* B2NP in R3m: r2SCAN lowest optical phonon at the zone centre (negative if imaginary) 307.5 cm⁻¹
* ZrSiO4 in Cmmm: LDA volume 10 Å³ per atom [expt.: ZrSiO4 (I41/amd): volume = 10.95 Å³/atom (diffraction)]
* Ru₂W in #164: PBE lowest optical phonon at the zone centre (negative if imaginary) -86.58 cm⁻¹
* 2H-Ge, under uniaxial strain of +1% in the [112̄0] direction: LDA (remark: without LO-TO splitting) highest zone-center phonon frequency 296 cm⁻¹ [expt.: unstrained Ge (4-layer polytype, P63/mmc): highest zone-centre phonon = 299 cm⁻¹ (powder, Raman)]